{"compound": "CdLi2O4Pb", "space_group": "No. 121", "method": "LDA", "calculated VBM–CBM gap [eV]": 0.71}
{"compound": "CGaHfTa", "space_group": "No. 164", "method": "PBEsol", "E_f [eV per atom]": -0.70}
{"compound": "BaCuZnGa", "space_group": "R3m", "method": "HSE06", "density of states within about 0.2 eV of the Fermi energy [states/eV per atom]": 0.396, "Fermi-surface average of v_F [10⁵ m/s]": 5.547}
{"compound": "GaHfZn", "space_group": "No. 74", "method": "HSE06", "density of states within about 0.2 eV of the Fermi energy [states/eV per atom]": 0.422}
{"compound": "Sr2SnPbSi", "space_group": "Pm", "system": "+1.2% biaxial strain in the (010) plane", "method": "WC", "density of states within about 0.2 eV of the Fermi energy [states/eV per atom]": 0.459}
{"compound": "ilmenite nickel titanium oxide", "space_group": "No. 148", "system": "+4.5% uniaxial strain along [1-100]", "method": "PET-OMat-S (machine-learned potential)", "remark": "not the ground state; without LO-TO splitting", "highest phonon wavenumber at q = 0 (without LO–TO splitting) [1/cm]": 673, "lab value": "unstrained NiTiO3 (R-3): highest zone-centre phonon = 705 cm⁻¹ (powder, Raman spectroscopy)"}
{"compound": "CaIn2TiO6", "space_group": "R3", "method": "HSE06", "calculated VBM–CBM gap [eV]": 4.32}
{"compound": "ScZrRuCo", "space_group": "P4mm", "system": "-1.2% biaxial strain in the (100) plane", "method": "r2SCAN", "lowest zone-center optical phonon frequency (negative if imaginary) [1/cm]": 121.6}
{"compound": "half-Heusler GaPtTa", "method": "PBEsol", "remark": "without LO-TO splitting", "highest phonon wavenumber at q = 0 (without LO–TO splitting) [1/cm]": 202}
{"compound": "AsBeK", "space_group": "No. 187", "method": "r2SCAN", "remark": "without LO-TO splitting", "highest phonon wavenumber at q = 0 (without LO–TO splitting) [1/cm]": 540}
{"compound": "NiAs-type barium monoxide", "system": "-1.2% uniaxial strain along [1-100]", "method": "PBEsol+D3(BJ)+SOC", "volume per atom [Å³ per atom]": 19.2}
{"compound": "aluminium tetraoxycarbide", "space_group": "No. 36", "system": "+2.25% uniaxial strain along [001]", "method": "r2SCAN", "remark": "without LO-TO splitting", "highest phonon wavenumber at q = 0 (without LO–TO splitting) [1/cm]": 912}
{"compound": "InO8ScW2", "space_group": "No. 164", "method": "PBEsol", "remark": "without LO-TO splitting", "highest phonon wavenumber at q = 0 (without LO–TO splitting) [1/cm]": 995}
{"compound": "zinc pyroarsenate", "space_group": "No. 15", "method": "HSE06", "E_f [eV per atom]": -1.41}
{"compound": "Na2InSbI3Br3", "space_group": "P1", "method": "LDA", "E_f [eV per atom]": -1.32}
{"compound": "IrMo2Rh", "space_group": "No. 65", "method": "r2SCAN", "density of states within about 0.2 eV of the Fermi energy [states/eV per atom]": 0.509, "Fermi-surface average of v_F [10⁵ m/s]": 6.610, "direction-averaged Drude plasma frequency [eV]": 7.354, "ρ_0λ averaged over transport directions [10⁻¹⁶ Ω m²]": 7.740}
{"compound": "WRh", "space_group": "Pmma", "method": "PBEsol+SOC", "E_f [eV per atom]": -0.17}
{"compound": "CoO6PbRu", "space_group": "No. 149", "system": "at 8 GPa", "method": "r2SCAN", "volume per atom [Å³ per atom]": 10.7}
{"compound": "ordered Hg0.5Mg0.5Se0.75Te0.25", "space_group": "No. 115", "method": "LDA", "lowest zone-center optical phonon frequency (negative if imaginary) [1/cm]": 16.29}
{"compound": "B3V", "space_group": "No. 166", "system": "on the lattice of WB3", "method": "PBEsol", "intrinsic resistivity at 300 K [μΩ·cm]": 45.5}
{"compound": "ordered Sn0.25Si0.75", "space_group": "No. 115", "system": "at 2 GPa", "method": "HSE06", "calculated VBM–CBM gap [eV]": 0.71}
{"compound": "PbSeSnTe", "space_group": "No. 12", "method": "r2SCAN", "E_f [eV per atom]": -0.45}
{"compound": "CoFeRhSi", "space_group": "No. 216", "system": "-2% uniaxial strain along [001]", "method": "PBEsol", "magnetic moment per atom [μB/atom]": 1.17}
{"compound": "ordered In0.75Ga0.25S", "space_group": "No. 160", "method": "MACE-MPA-0+D3(BJ) (machine-learned potential)", "incompressibility [GPa]": 22}
{"compound": "Ag2CuO", "space_group": "No. 12", "method": "r2SCAN", "average distance from Ag to its 2 nearest neighbors [Å]": 2.358, "average distance from Cu to its 2 nearest neighbors [Å]": 2.003}
{"compound": "NbSi5C6", "space_group": "P3m1", "method": "r²SCAN+SOC", "volume per atom [Å³ per atom]": 11.0}
{"compound": "HfVF6", "space_group": "Fm-3m", "method": "HSE06", "largest on-site spin moment [Bohr magnetons]": 2.455}
{"compound": "ScNi5", "space_group": "F-43m", "system": "+1.6% biaxial strain in the (111) plane", "method": "r2SCAN", "density of states within about 0.2 eV of the Fermi energy [states/eV per atom]": 1.346, "energy relative to the unstrained structure [meV atom⁻¹]": 6.262, "average in-plane stress (tensile positive) [GPa]": 4.940}
{"compound": "AlB2-type hafnium diboride", "space_group": "No. 191", "system": "+3% uniaxial strain along [11-20]", "method": "PBEsol", "density of states within about 0.2 eV of the Fermi energy [states/eV per atom]": 0.101, "energy relative to the unstrained structure [meV atom⁻¹]": 15.09, "longitudinal stress in uniaxial tension (+) or compression (−) [GPa]": 16.24}
{"compound": "Ag2GeLaSi", "space_group": "No. 107", "method": "LDA", "calculated VBM–CBM gap [eV]": 0.00}
{"compound": "ordered Zn0.5Hg0.5Sn0.5Ge0.5P2", "space_group": "No. 82", "method": "SCAN", "hole effective mass m_h* harmonically averaged over directions [m₀]": 0.140}
{"compound": "Ca2O7SY4", "space_group": "No. 160", "method": "PBEsol", "C33 [GPa]": 181.2, "C44 [GPa]": 29.17, "Poisson's ratio (Voigt–Reuss–Hill average)": 0.344, "polycrystalline longitudinal sound velocity [km s⁻¹]": 6.011, "polycrystalline transverse sound velocity [km s⁻¹]": 2.933, "Debye temperature from elastic wave velocities [K]": 386.1}